compound	space group	case	theory	result	experiment
rhombohedral Hf5C4O	R-3m, #166	-3% [11-20] uniaxial strain	hybrid DFT (HSE06)	electronic density of states near the Fermi level (within about 0.2 eV) 0.238 states/eV per atom	-
monoclinic C5H13Cl3N2Zn	P21, #4	-	HSE06+D3	CBM effective mass 1.07 m_e	-
tetragonal CoAu2Ni3Si6	P4mm, #99	-	DFT (r2SCAN)	electronic density of states near the Fermi level (within about 0.4 eV) 0.331 states/eV per atom	-
triclinic C4N5S3	P-1, #2	-	DFT (LDA)	V/N 12.4 Å³ per atom	volume 13.91 Å³/atom (293 K, diffraction)
monoclinic Au2CdGeSe3Te	Cm, #8	-	DFT (r2SCAN)	ΔHf -0.21 eV atom⁻¹	-
rhombohedral Ti3CrC4	R-3m, #166	-	SevenNet-0 (machine-learned potential)	ΔHf -0.67 eV atom⁻¹	-
orthorhombic Pb2Cd2S3Se	Pmm2, #25	-	DFT-PBEsol	V/N 30.4 Å³ per atom	-
orthorhombic Ca3YTe4	Cmmm, #65	-	DFT-PBEsol	θD^el 251.6 K	-